## niobium, at p = 6 GPa
GGA-PBE results
volume: 17.6 A^3/atom
expt.: Nb (Im-3m) at ambient pressure: volume 17.98 Å³/atom (diffraction)

## ordered Ge$_{0.25}$Si$_{0.75}$O$_{2}$ [C2], biaxially strained by +0.5% in the (001) plane
GGA-PBE results
conduction-band effective mass: 0.62 m_e

## MgAg$_{2}$ [Immm]
r²SCAN results
remark: without LO-TO splitting
highest-frequency Γ mode without LO–TO splitting: 219 cm-1

## TiZrCu [I4mm], fixed HfZrCu cell
WC results
N(E) within ~0.2 eV of E$_{F}$: 0.671 states/eV per atom
mean Fermi velocity ⟨v$_{F}$⟩: 3.123 10⁵ m/s